Computed values

* Pb5CdSn2Te8 [Cm]: r²SCAN average volume per atom 33 Å3/atom
* Np2Rh2Sn [P4/mbm]: rVV10 magnetization M 1.3 μ_B/atom
* Gd3TiO [P-4m2]: r²SCAN magnetization M 0.3 μ_B/atom
* SrPd2In [Pmma]: rMS-RPBEl calculated band gap 0.0 eV
* Na2Nb2Se3O [P3m1]: MACE-MPA-0 (machine-learned potential) (remark: without LO-TO splitting) maximum zone-center phonon frequency (no LO-TO splitting) 382 cm⁻¹
* KNaPH [P3m1], uniaxially strained by +1.5% along [11-20]: HSEsol calculated minimum direct energy gap 2.026 eV, hole effective mass mh* harmonically averaged over directions 0.962 m_e
* FeRh3Al2 [P4/mmm]: PET-OMat-S (machine-learned potential) (remark: without LO-TO splitting) maximum zone-center phonon frequency (no LO-TO splitting) 362 cm⁻¹
* ordered In0.75Al0.25Sb0.5As0.5 [P3m1]: r²SCAN average volume per atom 30 Å3/atom
* ordered Rb2K4Sb0.5As0.5Bi [Imm2], P = 2 GPa: GGA-PBEsol a 5.949 angstrom, lattice constant b 20.20 angstrom, c lattice constant 10.30 angstrom, ρ_calc 3.406 g/cc, mean nearest-neighbor separation 3.336 angstrom, shortest bond length from As to its first coordination sphere 3.234 angstrom
* β-Li3PO4, uniaxially strained by -1% along [100]: evGW@r2SCAN calculated band gap 10.2 eV [lab value: unstrained Li3PO4 (Pnma): optical gap 8.37 eV (single crystal, 78 K, optical absorption edge at K = 100 cm-1)]
* Nb4Ga3 [P6/mmm]: r²SCAN elastic tensor component C33 344.6 GPa, elastic tensor component C44 87.69 GPa, Voigt-Reuss-Hill Poisson ratio ν_VRH 0.302, speed of sound (longitudinal, polycrystalline) 5.719 km/s, transverse elastic wave velocity in the polycrystal 3.043 km/s, Debye temperature derived from elastic moduli 398.5 K
* KNaSe [P4/nmm]: MACE-MPA-0 (machine-learned potential) average volume per atom 30 Å3/atom [lab value: KNaSe (Pnma): volume 28.00 Å³/atom (diffraction)]
* Au2Ag6Bi [Immm], shear strain of +1.5% between the [100] and [001] directions: HSE calculated band gap 0.0 eV
* Na2TaVS4 [P-62m]: SCAN (remark: doubtful: it includes the strain energy of another functional's geometry) energy per atom referenced to the P-6m2 atomic arrangement -3.617 meV/atom
* Ca3Sc3Sn2TaO14 [P321], P = 12 GPa: HSE ΔV/V0 -8.929 %
* CsCuBr2I [I4/mmm]: GAM (remark: doubtful: the gap is so narrow that the bands may be inverted) hole effective mass mh* harmonically averaged over directions 1.577 m_e